DFT results

crystal & symmetry & system & experiment & functional & average volume per atom [A^3/atom] \\
\hline
WTiV$_2$O$_8$ & P2/m, monoclinic & +3% axial strain in the [001] direction & - & MACE-MPA-0 (machine-learned potential) & 11.2 \\
silver nitrate & R$\bar{3}$c, rhombohedral & - & AgNO3 (Pbca): volume 12.97 Å³/atom (diffraction) & PBE & 13.9 \\
ordered CdSe$_{0.5}$Te$_{0.5}$ & R3m, rhombohedral & biaxially strained by +1% in the (0001) plane & - & revPBE+D3(BJ) & 31.5 \\
ordered Hf$_{0.5}$Zr$_{0.5}$N & P4/mmm, tetragonal & biaxially strained by +3% in the (001) plane & - & PBE & 12.5 \\
Ti$_3$VSi$_8$ & Cm, monoclinic & - & - & PBE & 14.0 \\
ordered Hf$_{0.5}$Zr$_{0.5}$O$_2$ & P$\bar{4}$m2, tetragonal & - & - & PBE & 11.4 \\
PdAsSe & Immm, orthorhombic & pressurized to 10 GPa & PdAsSe (P213) at ambient pressure: volume 18.87 Å³/atom (diffraction) & rev-vdW-DF2 & 17.3 \\
InGaNAs & R3m, rhombohedral & biaxially strained by -1% in the (0001) plane & - & PBE & 19.4 \\
Hf$_6$CN$_5$ & C2/m, monoclinic & - & - & PET-OMAD-S (machine-learned potential) & 11.5 \\
ZrTiSe4 & P2/m & -1.5% biaxial strain in the (100) plane & unstrained ZrTiSe4 (P2/m): volume 23.13 Å³/atom (diffraction) & PBE+D3(BJ) & 21.9 \\
magnesium germanium nitride & P3m1, trigonal & - & - & PBE & 12.3 \\
WGeSiO$_6$ & P2, monoclinic & -1.5% axial strain in the [001] direction & - & MACE-MPA-0 (machine-learned potential) & 17.4 \\
BiFeTe3 & Pm-3m & - & - & PBE & 27.4 \\
CaPbHf$_2$O$_6$ & P4/mmm, tetragonal & - & - & MACE-MPA-0 (machine-learned potential) & 14.1 \\
orthorhombic palladium monogermanide & - & - & volume 15.75 Å³/atom (diffraction) & MACE-MPA-0 (machine-learned potential) & 16.5 \\
MgPdF$_4$ & Cmmm, orthorhombic & biaxially strained by -1% in the (010) plane & - & PW91 & 12.8 \\
MnFeCo$_3$Ni$_3$ & P$\bar{4}$m2, tetragonal & biaxially strained by -1% in the (001) plane & - & PBEsol & 10.5 \\
LaCuMo$_2$O$_6$ & P4/mmm, tetragonal & - & - & r²SCAN+D3(BJ) & 12.1 \\
ZnS & P63mc & -0.8% biaxial strain in the (0001) plane & unstrained ZnS (16-layer polytype, P63mc): volume 19.78 Å³/atom (diffraction) & PBEsol & 19.0 \\
Fe$_4$PtNi$_3$ & C2/m, monoclinic & - & - & PBE & 12.0 \\
Ta$_2$WTiSi$_4$ & Pmm2, orthorhombic & - & - & PET-OMAD-S (machine-learned potential) & 15.0 \\
alarsite (aluminum arsenate) & - & - & volume 13.68 Å³/atom (diffraction) & PET-OMat-S+D3(BJ) (machine-learned potential) & 13.8 \\
Mg$_4$MnO$_5$ & R$\bar{3}$m, rhombohedral & -0.8% axial strain in the [0001] direction & - & PBE & 9.9 \\
ordered Nb$_{0.25}$Ta$_{0.75}$Si & Pmmm, orthorhombic & - & - & PET-OMat-S (machine-learned potential) & 16.0 \\